Simulation summary

Formula & Space group & System & lab value & Method & Remark & V/N [Å^3/atom] \\
\hline
Mn3B4 & Immm & at 4 GPa & Mn3B4 (Immm) at ambient pressure: volume 8.24 Å³/atom (diffraction) & r2SCAN & - & 8.0 \\
Mo$_{2}$IrO$_{6}$ & P-3m1 & - & - & LDA & not the ground state & 9.6 \\
In$_{4}$Ga$_{3}$P$_{5}$Bi$_{2}$ & R3m & - & - & PET-MAD-S 1.6 (machine-learned potential) & - & 21.8 \\
CoBi$_{2}$O$_{6}$ & P-31m & - & - & SevenNet-l3i5 (machine-learned potential) & - & 13.4 \\
C$_{4}$H$_{10}$N$_{4}$O$_{2}$ & P2$_{1}$/c & - & volume 8.16 Å³/atom (173 K, diffraction) & r²SCAN+D3(BJ)-ATM & - & 7.9 \\
15R-SiC & R3m & -0.8% uniaxial strain along [1-100] & unstrained SiC (P3m1): volume 10.34 Å³/atom (diffraction) & PET-OMAD-S (machine-learned potential) & - & 10.3 \\
HgScAu & P-62m & - & - & r²SCAN+SOC & - & 19.8 \\
MgCd$_{2}$Te$_{3}$ & C2 & - & - & r2SCAN & - & 31.0 \\